First-principles data

r²SCAN run on Ni3RhSi4 (Pm) finished: phonon-limited resistivity at 300 K = 37.5 μΩ cm
r²SCAN run on orthorhombic YCoAl2 (Cmcm) finished: phonon-limited resistivity at 300 K = 36.4 μΩ cm
r²SCAN run on monoclinic Ta4CN (C2/m) finished: phonon-limited resistivity at 300 K = 16.6 μΩ cm
r²SCAN run on tetragonal ZrRh2Cu (P4/mmm) finished: phonon-limited resistivity at 300 K = 19.0 μΩ cm
r²SCAN run on orthorhombic NiGe (Pnma) finished: phonon-limited resistivity at 300 K = 11.0 μΩ cm; vs experimental value: NiGe (Pnma): resistivity = 16 μΩ cm (film, germanide formed on Ge at 300-500 C)
r²SCAN run on AlTi4N3 MAX phase finished: phonon-limited resistivity at 300 K = 45.3 μΩ cm; vs experimental value: resistivity = 261 μΩ cm (295 K, research group's compilation)